Ca2CdSb2 (Pnma): theory against experiment

Volume. Calculations give 27.58 Å³/atom with HSE06+D3, 29.28 Å³/atom with r²SCAN+rVV10, 28.48 Å³/atom with PBEsol, 30.05 Å³/atom with HSE06, 30.25 Å³/atom with PBE, 29.95 Å³/atom with SevenNet-0 (machine-learned potential), 29.99 Å³/atom with r2SCAN and 28.18 Å³/atom with SevenNet-l3i5+D3(BJ) (machine-learned potential). Experiment gives 29.25 Å³/atom (120 K, diffraction).